HfNZr2 in #5, uniaxial strain ∥ [100]: +0.5%
functional: PBEsol
average volume per atom: 17.5 Å³ per atom

BrHIn in #12
functional: WC
average volume per atom: 30.1 Å³ per atom

SnGe in P-3m1, at 2 GPa
functional: WC
average volume per atom: 27.6 Å³ per atom

rock salt NTi in #225, +0.5% equibiaxial strain in (001)
functional: optPBE-vdW
average volume per atom: 9.7 Å³ per atom
measured: unstrained NTi (Fm-3m): volume 9.51 Å³/atom (diffraction)

AgNiTi2 in #225
functional: r²SCAN
average volume per atom: 15.3 Å³ per atom

Al3CoTa2 in #166, pressurized to 2.5 GPa
functional: LDA
average volume per atom: 13.9 Å³ per atom

MoS2Se2Sn in #187
functional: BEEF-vdW
remark: doubtful: it relaxed to a cell whose proportions differ from the given one's by over 8%
average volume per atom: 23.5 Å³ per atom

CaIn4Sb2 in #12
functional: HSE12
average volume per atom: 27.5 Å³ per atom

Sn2Si3 in Imm2, at 1.5 GPa
functional: HISS
average volume per atom: 24.7 Å³ per atom

AsB4N2P in #160, uniaxial strain ∥ [11-20]: +1.6%
functional: r²SCAN
average volume per atom: 9.3 Å³ per atom

Hg2Pd3 in #12
functional: PBEsol
average volume per atom: 16.4 Å³ per atom

AuKO2 in #63, -0.75% equibiaxial strain in (001)
functional: PBEsol
average volume per atom: 19.0 Å³ per atom
measured: unstrained AuKO2 (Pmmm): volume 15.75 Å³/atom (diffraction)

GeSiW in #123
functional: PBEsol
average volume per atom: 14.1 Å³ per atom

CuGaRhTi in #216, -2.4% equibiaxial strain in (111)
functional: r²SCAN+rVV10
average volume per atom: 13.3 Å³ per atom

BP in #166
functional: PET-OMat-S (machine-learned potential)
average volume per atom: 11.8 Å³ per atom
measured: BP (F-43m): volume 11.77 Å³/atom (diffraction)

marcasite FeTe2 in Pnnm, at 3 GPa
functional: r²SCAN
average volume per atom: 20.5 Å³ per atom
measured: FeTe2 (Pnnm) at ambient pressure: volume 21.44 Å³/atom (diffraction)

Hf2OSi in #194, +0.5% equibiaxial strain in (0001)
functional: HSE06
average volume per atom: 14.6 Å³ per atom

Au2ScSi2 in #139
functional: PBEsol
average volume per atom: 17.3 Å³ per atom

IrMo in #187
functional: PBEsol
average volume per atom: 14.5 Å³ per atom
measured: IrMo (Pmma): volume 14.64 Å³/atom (diffraction)

cotunnite-type O2Zr
functional: TM
average volume per atom: 10.1 Å³ per atom
measured: O2Zr (P21/c): volume 11.88 Å³/atom (diffraction)

Au2Zr in #139
functional: WC
average volume per atom: 18.3 Å³ per atom

Al2As3Ga in #71
functional: HSE06
average volume per atom: 18.4 Å³ per atom

ordered CdS0.25Te0.75 in #8
functional: PBEsol
average volume per atom: 31.5 Å³ per atom

COSe in #160
functional: r²SCAN+rVV10
average volume per atom: 22.0 Å³ per atom